Simulation summary

Within DFT-PBEsol, InBNP [R3m] (at 5 GPa) is found to have a mean atomic volume of 13.3 Å³/atom.
ZnHgSi2O6 [R3] was studied in DFT-PBEsol, where its mean atomic volume equals 9.0 Å³/atom.
RuAl$_{2}$ [Fm$\bar{3}$m, #225] was studied in DFT-HSE06, where its mean atomic volume equals 16.3 Å³/atom.
Within DFT-PBEsol, ZnCd3Sb8 [P1] is found to have a mean atomic volume of 33.8 Å³/atom.
Within rVV10, ordered In$_{0.5}$Ga$_{0.5}$Se$_{0.5}$Te$_{0.5}$ [P3m1, #156] (-0.5% biaxial strain parallel to (0001)) is found to have a mean atomic volume of 31.1 Å³/atom.
CaMg$_{3}$AsSe$_{2}$Cl [Immm, #71] was studied in DFT-HSE06, where its mean atomic volume equals 22.3 Å³/atom.
Within r²SCAN+D3(BJ), HfSSe [P3m1] (-0.8% biaxial strain in the (0001) plane) is found to have a mean atomic volume of 23.5 Å³/atom.
Within DFT-PBEsol, ZrAuPdAl [F$\bar{4}$3m, #216] is found to have a mean atomic volume of 17.0 Å³/atom.
SrCdS$_{2}$O$_{8}$ [R$\bar{3}$, #148] was studied in DFT-r2SCAN, where its mean atomic volume equals 12.6 Å³/atom.
KCdCl2Br [P4/mmm] was studied in DFT-PBEsol, where its mean atomic volume equals 28.9 Å³/atom.
V$_{2}$Ir$_{3}$ [Immm, #71] (at p = 12 GPa) was studied in r²SCAN+SOC, where its mean atomic volume equals 13.3 Å³/atom.
ordered Mg$_{0.5}$Zn$_{0.5}$O [Pmn2$_{1}$, #31] (-0.8% biaxial strain parallel to (001)) was studied in DFT-PBEsol, where its mean atomic volume equals 12.3 Å³/atom.
Within PET-OMat-S (machine-learned potential), Rb$_{2}$CdGeSe$_{4}$ [I$\bar{4}$2m, #121] is found to have a mean atomic volume of 31.4 Å³/atom.
HfPdCoSi$_{2}$ [I$\bar{4}$m2, #119] was studied in LAK, where its mean atomic volume equals 14.7 Å³/atom.
NaZnCdGaO$_{4}$ [I$\bar{4}$, #82] was studied in WC (remark: doubtful: it relaxed to a cell whose proportions differ from the given one's by over 8%), where its mean atomic volume equals 13.2 Å³/atom.
Within DFT-PBEsol, Zr$_{4}$Ti$_{2}$O$_{3}$ [C2/m, #12] is found to have a mean atomic volume of 14.5 Å³/atom.
ordered PbS$_{0.5}$Se$_{0.5}$ [I4$_{1}$/amd, #141] was studied in DFT-r2SCAN, where its mean atomic volume equals 28.1 Å³/atom.
In$_{2}$GaN$_{3}$ [P$\bar{3}$m1, #164] (at p = 10 GPa) was studied in GFN1-xTB (tight binding), where its mean atomic volume equals 12.2 Å³/atom.
Within DFT-PBEsol, Ni8B3C [P422] is found to have a mean atomic volume of 8.4 Å³/atom.
Within DFT-PBEsol, ZnGeN2 [R-3m] (-1% biaxial strain in the (10-10) plane) is found to have a mean atomic volume of 9.3 Å³/atom. When unstrained ZnGeN2 (Pna21) is measured, the volume is 11.40 Å³/atom (diffraction).
Within DFT-r2SCAN, Rb$_{2}$AlH$_{5}$ [P4/mmm, #123] is found to have a mean atomic volume of 17.4 Å³/atom.
RuPd5 [P-62m] was studied in DFT-HSE06, where its mean atomic volume equals 14.6 Å³/atom.
Within PET-OMat-S (machine-learned potential), trigonal barium disilicide is found to have a mean atomic volume of 25.7 Å³/atom. As measured, BaSi2 (P-3m1) has a volume of 25.20 Å³/atom (diffraction).
Tl2ZrBr6 [R-3] was studied in DFT (LDA), where its mean atomic volume equals 29.5 Å³/atom.